When Sc2GaN3 [Cmc2_1] is calculated with DFT (PBEsol), the V/N is 12.4 Å³ per atom.

We ran AM05 on the (0001) surface of TaGe2 [P6222] (4.5 Å film) and found that its WF is 4.09 eV.

We ran DFT (PBEsol) on CuO [P4_2/mmc] and found that its V/N is 10.7 Å³ per atom. In the lab, CuO (C2/c) shows a volume of 9.85 Å³/atom (diffraction).

We ran DFT (PBEsol) on a neutral Ti-on-Sr antisite (20-fold site) in NaSr2LaTi4O12 [P-42m] (40-atom cell, from the pure elements) (remark: doubtful: it includes the strain energy of another functional's geometry) and found that its formation energy is 3.62 eV.

We ran DFT (LDA) on Ga2Al2PAs3(11-20) [R3m] (5.9 Å film) and found that its VBM depth below vacuum is 5.45 eV.

When ZrTiMoN3 [Pm] is calculated with DFT (PBE), the V/N is 10.6 Å³ per atom.

When InGa2SbAs2(11-20) [P3m1] (10.7 Å film) is calculated with hybrid DFT (HSE06), the conduction band minimum below the vacuum level is 3.89 eV.

We ran DFT (PBEsol) on Ta2NbV3N6 [P-6] and found that its V/N is 10.3 Å³ per atom.

When a nitrogen-on-oxygen substitution (next to 3 Cd and 1 Zn) in CdZnO2 [P3m1] (under -2.4% of biaxial strain in the (0001) plane (on the ordered crystal's own axes), 25% N) is calculated with hybrid DFT (HSE06), the calculated gap between the highest occupied and lowest unoccupied levels is 0.000 eV.

When the (110) surface of SrMgSe2 [P4/mmm] (14.8 Å film) is calculated with DFT (PBEsol), the calculated band gap Eg is 0.97 eV.

When SnSiO4(1 0 0) [P2_1] (9.3 Å film) is calculated with PBE+D3(BJ), the conduction band minimum below the vacuum level is 5.53 eV.

We ran PET-OMat-S (machine-learned potential) on Si4Ge3C [P-43m] and found that its enthalpy of mixing ΔH_mix from the F-43m end members SiGe and SiC is 251.9 meV atom⁻¹.

We ran HSE06@PBE on CaCN2(11-20) [R-3m] (9.3 Å film) and found that its calculated minimum direct band gap is 4.139 eV.

We ran DFT (PBEsol) on InGaAlP3(0 1 0) [Imm2] (5.9 Å film) and found that its VBM depth below vacuum is 5.33 eV.

When Zn6S5Se [P3m1] is calculated with DFT (PBE), the lattice parameter along the a axis is 3.882 angstrom and the lattice parameter c is 19.05 angstrom.

We ran PBE+D3(BJ) on a 2D sheet of CoSO [P3m1] (3 layers) and found that its net magnetic moment μ is 0.12 μB per atom.

When a neutral Si vacancy in Ni3RuSi8 [Pm-3m] (24-atom cell) is calculated with DFT (PBE), the average nearest-neighbor outward relaxation at the defect site is -0.003 angstrom and the greatest distance moved by any host atom is 0.035 angstrom.

When Mn3Ir(10-10) [P6_3/mmc] (8.8 Å film) is calculated with DFT (PBE) (remark: doubtful), the WF is 4.84 eV.

We ran PW91 on the (101) surface of beta-Sn [I41/amd] (11.3 Å film) and found that its calculated band gap Eg is 0.00 eV. When bulk Sn (I41/amd) is measured, the band gap is 0 eV (a metal, no gap).

When CdHgS2(11-20) [R3m] (6.3 Å film) is calculated with DFT (PBE), the VBM depth below vacuum is 5.76 eV.

We ran mBJ on a neutral Li-on-Mg antisite in half-Heusler LiMgBi [F-43m] (24-atom cell) (remark: doubtful) and found that its net magnetic moment of the simulation cell (spin only) is 0.337 Bohr magnetons and its largest local magnetic moment (spin contribution) is 0.043 Bohr magnetons.

We ran MACE-MPA-0 (machine-learned potential) on Mg2Cd3ZnO6 [C2/m] and found that its compression modulus is 137 GPa.

We ran rev-vdW-DF2 on a bromine-on-selenium substitution (site 2 of 4) in Nb2WMoSe8 [Pmm2] (1 in 16) and found that its substitution energy E_sub is -0.78 eV.

When a neutral S vacancy in CaS [I4/mmm] (under -1.5% of biaxial strain in the (001) plane, 32-atom cell, Ca-rich) is calculated with MACE-MPA-0+D3(BJ) (machine-learned potential), the formation energy is 0.32 eV.